Calculated properties

| formula | space group | case | experimental value | theory | remark | result |
|---|---|---|---|---|---|---|
| orthorhombic W2MoS6O3 | Cmmm | - | - | DFT (PBEsol) | - | a-axis lattice constant 9.109 Å; b lattice parameter 15.78 Å; cell parameter along the c axis 3.771 Å; ρ_calc 4.314 g/cm3; average distance from each atom to its closest neighbor 2.113 Å; distance from oxygen to the closest atom in its first coordination shell 1.885 Å |
| tetragonal TiAl | P4/nmm | -1.5% strain along the [100] axis, no transverse cell relaxation | - | DFT (PBEsol) | without LO-TO splitting | top zone-centre optical mode 288 cm-1 |
| tetragonal PbSi2N4 | I-42d | - | - | r2SCAN0 | - | calculated energy gap 3.00 eV |
| rhombohedral LaYAlGaO6 | R3 | +3% equibiaxial strain in (0001) | - | DFT (r2SCAN) | - | calculated energy gap 4.49 eV |
| H2FeO2 | - | two-dimensional (2D) nanosheet, +1% equibiaxial in-plane strain | - | DFT (r2SCAN) | - | separation of the outermost nuclei along the surface normal 3.938 Å; distance from iron to the closest atom in its first coordination shell 2.135 Å; longest Fe bond length in the first coordination shell 2.135 Å |
| TlGaF4 | I-4m2 | - | - | DFT (PBE) | - | volume per atom 19.2 Å³ per atom |
| trigonal Ti3Ta5C4 | P3m1 | -1.5% strain along the [0001] axis, no transverse cell relaxation | - | PW91 | doubtful: the average over energy may be far from the value at the Fermi level itself, and can even change the other way | DOS within ~0.4 eV of EF 0.609 states/eV per atom |
| orthorhombic Mg5ZnO6 | Cmmm | -1% equibiaxial strain in (001) | - | PET-OMat-S (machine-learned potential) | - | strain energy 1.805 meV per atom; average in-plane stress (tensile positive) -3.035 GPa |
| beta-BiNbO4 | - | - | volume = 13.55 Å³/atom (diffraction) | MACE-MPA-0+D3(BJ) (machine-learned potential) | - | volume per atom 13.8 Å³ per atom |
| PdNb2S3Se3 | - | two-dimensional (2D) nanosheet, +4.8% equibiaxial in-plane strain | - | DFT (r2SCAN) | - | average distance from each atom to its closest neighbor 2.480 Å; separation of the outermost nuclei along the surface normal 3.330 Å; distance from selenium to the closest atom in its first coordination shell 2.498 Å; longest Se bond length in the first coordination shell 3.509 Å |
| rhombohedral Zr6CN3 | R3 | - | - | DFT (PBE) | - | DOS within ~0.2 eV of EF 0.622 states/eV per atom |
| monoclinic ordered Cs0.5K0.5GeBr3 | Pm | -1% strain applied along the [100] axis | - | r2SCAN+D3(BJ) | - | me* 0.56 m₀ |
| monoclinic ordered In0.5Ga0.5As0.75Sb0.25 | Pm | +1% equibiaxial strain in (001) | - | DFT (PBEsol) | - | volume per atom 27.1 Å³ per atom |
| tetragonal PbSnC2 | P-4m2 | - | - | PET-OMAD-S (machine-learned potential) | - | c44 86.02 GPa; ν_VRH 0.258; polycrystalline longitudinal elastic wave velocity vl 4.834 km s⁻¹; shear sound speed (polycrystalline) 2.762 km s⁻¹; Debye temperature ΘD from the average sound velocity 355.1 K |
| rhombohedral ordered Cs0.5Li0.5Cl0.5Br0.5 | R3m | - | - | HSE06@PBE | - | calculated direct band gap 5.333 eV |
| tetragonal ordered Zr0.5Ti0.5O2 | P-4m2 | at a pressure of 6 GPa | - | mBJ | doubtful | directionally averaged hole effective mass (harmonic mean) 1.429 m₀ |